crystal  space group  functional  remark  result  experiment
CaPdF$_5$  C2/c  r2SCAN shifted to the HSE06 gap  -  refractive index at 589 nm normal to the bc plane 1.64; refractive index n$_b$ at 589 nm 1.66; real part of the refractive index for E ∥ c at 589 nm 2.22  -
YWB3  P21/m  DFT (r2SCAN)  metallic, and in good metals electrons carry most of the heat  bulk-to-shear modulus ratio 1.28; speed of sound (longitudinal) 7.10 km s⁻¹; shear-wave speed c$_s$ 4.39 km s⁻¹; average sound velocity 4.84 km s⁻¹; Θ$_D$ 640 K; κ$_L$,min 1.7 W/m-K  -
KAg$_2$PS$_4$  I$\bar{4}$2m  hybrid DFT (HSE06)  -  calculated E$_g$^dir 2.81 eV; calculated E$_g$^SOC 2.27 eV  band gap = 2.92 eV (powder, optical absorption edge)
Na$_3$Tl$_3$IrO$_8$  R$\bar{3}$m  DFT (r2SCAN)  -  Bader volume averaged over Na sites 8.3 Å³; Bader volume averaged over Tl sites 17.7 Å³; Bader volume averaged over Ir sites 11.8 Å³; Bader volume averaged over O sites 14.7 Å³  -
RbNaMnCl$_4$  P2$_1$/m  r2SCAN + spin-orbit coupling  -  magnetocrystalline anisotropy energy per unit volume 0.025 MJ/m³; anisotropy energy E$_{ani}$ 0.030 meV per magnetic atom  -
AcSbS  P4/nmm  r2SCAN+rVV10  -  absorptive part of the interband relative permittivity at 3 eV 2.8; absorptive part of the interband relative permittivity at 5 eV 8.5  -
Ba$_4$WN$_4$I$_2$  P2$_1$  r2SCAN+rVV10  -  electric field gradient V$_{zz}$ at W 9.89 ×10²¹ V/m²; EFG asymmetry parameter η at the W site 0.75  -
K$_2$Zn$_6$O$_7$  P4$_2$/mnm  DFT (r2SCAN)  -  electron effective mass in the ab plane 0.30 m0; effective mass of electrons along the crystallographic c axis 0.26 m0  -
MnPu$_2$N$_2$Te$_2$  C2/m  DFT (r2SCAN)  -  nearest-neighbour Mn–N distance 1.97 Å; nearest-neighbour Pu–N distance 2.23 Å; nearest-neighbour Mn–Te distance 2.97 Å  -
La$_3$Zn$_4$Ga$_4$  Immm  DFT (r2SCAN)  -  absorptive part of the interband relative permittivity at 0.5 eV 83; absorptive part of the interband relative permittivity at 0.75 eV 36; absorptive part of the interband relative permittivity at 1 eV 27; absorptive part of the interband relative permittivity at 1.25 eV 20; absorptive part of the interband relative permittivity at 1.5 eV 19; absorptive part of the interband relative permittivity at 2 eV 18  -
Ba$_3$ScGa$_2$O$_8$  C2/m  DFT (r2SCAN)  -  conduction-band effective mass 3.30 m0  -
Cu4 Ho1 In1  No. 216  DFT (r2SCAN)  -  CIELAB lightness L* 87; a* 0.00; CIE 1976 b* coordinate 6; chroma (C*$_{ab}$) 6  -
Ag6InGa  R-3  DFT (r2SCAN)  -  real dielectric function ε$_1$(633 nm) -19; dielectric loss factor ε″ at 633 nm wavelength 14  -
Fe4Co8Al3Si  R-3m  DFT (r2SCAN)  -  site-projected magnetic moment of Si -0.04 Bohr magnetons  -
Ba$_2$CdSbP  P2$_1$/m  hybrid DFT (HSE06)  -  calculated E$_g$^dir 1.09 eV; calculated E$_g$^SOC 0.98 eV; calculated spin-orbit-corrected direct band-gap energy 1.06 eV  -
Mg14FeVO16  P4/mmm  r2SCAN+U  -  effective mass of electrons along the crystallographic c axis 37 m0  -
Pb$_2$Cu$_3$B$_4$O$_{11}$  P2/c  r2SCAN+U  -  J$_s$ 0.049 T  -
Y3AgAu2  P4/mmm  DFT (r2SCAN)  -  plasma energy ħω_p 5.11 eV; rms Fermi velocity ⟨v_F²⟩^(1/2) 6.62 ×10⁵ m/s; bulk resistivity × electron mean free path 12.9 ×10⁻¹⁶ Ω m²; lowest plasma frequency ω$_p$ 4.89 eV; highest plasma frequency ω$_p$ in any direction 5.21 eV; ρλ product along the best axis 12.3 ×10⁻¹⁶ Ω m²  -
La$_2$AuAl$_6$Ge$_4$  R$\bar{3}$m  DFT (r2SCAN)  -  resistivity–mean free path product along the worst axis 136 ×10⁻¹⁶ Ω m²  -
C$_6$H$_{18}$Mn$_2$O$_{16}$  P$\bar{1}$  r2SCAN+U+rVV10 shifted to the HSE06 gap  -  n (λ = 589 nm, E at 22° to a) 1.52; index of refraction at 589 nm along a principal axis tilted 37° from b 1.59; RI at 589 nm (17° from the c axis) 1.67  -
C16H12CdN6O4  C2/c  r2SCAN+rVV10  -  valence-band separation E$_{v1}$ − E$_{v2}$ 0.00 eV  -
Nb2FeRuAs2  Pm  DFT (r2SCAN)  -  heat of formation -0.51 eV atom⁻¹  -
Ti2Fe2CoIrAl2  P-4m2  DFT (r2SCAN)  -  heat of formation -0.62 eV atom⁻¹  -
Pd$_8$Bi$_2$P  Immm  DFT (r2SCAN)  -  absorptive part of the interband relative permittivity at 3 eV 11; absorptive part of the interband relative permittivity at 5 eV 7.2  -